Simulation summary

Within rigid-ion Morse (force field), B4 MgO (+1% (11-20) biaxial strain) is found to have a volume of 12 Å³/atom. In the lab, unstrained MgO (Fm-3m) shows a volume of 9.34 Å³/atom (300 K, diffraction).
Al2CdHgIn2O8 in Pm was studied in SCAN (remark: doubtful), where its hole mass (harmonic mean over directions) equals 2.536 m_e.
MgIr2Si in Fm-3m was studied in r2SCAN meta-GGA, where its volume equals 13 Å³/atom.
FeLa2O6Sc in R-3 was studied in DFT (PBEsol), where its volume equals 12 Å³/atom.